CuAs2 (space group No. 14) by r2SCAN meta-GGA -> calculated density 6.08 g cm⁻³, formation energy with respect to competing phases 4 meV/atom, cohesive energy Ec 3.22 eV/atom [measured: density = 5.97 g/cm³ (paxite, calculated from X-ray cell)]
InIrO (space group R-3), no spin by r2SCAN meta-GGA -> calculated density 11.94 g cm⁻³, cohesive energy Ec 5.10 eV/atom, total density of states (TDOS) at EF 0.365 per eV per atom
AlGe3N5 (space group No. 176) by r2SCAN meta-GGA -> average volume per atom 11.8 Å³ per atom
NiSb2S4 (space group No. 166) by r2SCAN+rVV10 -> maximum magnetic moment on an individual atom 1.34 μB, volume magnetization μ0M 0.00 T, ferromagnetic stabilization energy relative to the lowest competing magnetic order -9.5 meV per magnetic atom
FePdSb2 (space group P-3m1) by r2SCAN+rVV10 -> net magnetization 0.00 μ_B/atom
RbInGeCl6 (space group No. 4) by r2SCAN meta-GGA -> average volume per atom 32.7 Å³ per atom
ZnHfN (space group No. 139) by r2SCAN meta-GGA -> average volume per atom 14.7 Å³ per atom
CrO2 (space group Pbcn) by r2SCAN+U -> average volume per atom 9.4 Å³ per atom [measured: CrO2 (P42/mnm): volume = 9.50 Å³/atom (diffraction)]
Ba2Ni2O5 (space group No. 166) by r2SCAN+U -> net magnetization 0.00 μ_B/atom
HfNb2C3 (space group No. 12), spin polarization neglected by r2SCAN meta-GGA -> G 211 GPa, Young's modulus E 510 GPa
ZrSn2O6 (space group No. 14) by r2SCAN+rVV10 -> calculated min. direct gap 1.88 eV
YSiBO5 (space group No. 2) by r2SCAN meta-GGA -> average volume per atom 9.0 Å³ per atom
BiGaZrO5 (space group P-1) by r2SCAN+rVV10 -> enthalpy of formation -2.51 eV/atom
FeCuGa (space group No. 194) by r2SCAN meta-GGA -> enthalpy of formation -0.04 eV/atom
SrY2BiSe6 (space group P1) by r2SCAN meta-GGA -> enthalpy of formation -1.67 eV/atom
LiCd2AuS4 (space group No. 65) by HSE06 hybrid DFT -> calculated energy band gap 0.64 eV
RaRhCuH6 (space group No. 12) by r2SCAN+rVV10 -> net magnetization 0.00 μ_B/atom
AuIn2GaO5 (space group C2/m) by r2SCAN meta-GGA -> net magnetization 0.00 μ_B/atom
Sr5GeP2 (space group No. 14) by r2SCAN meta-GGA -> calculated density 3.59 g cm⁻³, cohesive energy Ec 3.47 eV/atom
Ti2GaGe2 (space group No. 127) by r2SCAN meta-GGA -> average volume per atom 16.1 Å³ per atom
Ga2AlSbSe3 (space group No. 8) by G0W0@r2SCAN (with r2SCAN's spin-orbit coupling added) -> calculated spin-orbit-corrected G0W0 minimum direct gap 1.08 eV, calculated direct QP gap minus fundamental QP gap (G_0W_0, SOC included) 0.11 eV
Li5AlS4 (space group Pnma) by diffusion Monte Carlo on cohesion (with LDA's fixed nodes, against r2SCAN) -> cohesive energy correction ΔE_coh from diffusion quantum Monte Carlo 0.05 eV/atom
NaHgAs (space group No. 186) by r2SCAN+rVV10 -> G 25 GPa, Young's modulus E 63 GPa
ScTeI7 (space group No. 2) by r2SCAN meta-GGA -> calculated energy band gap 1.87 eV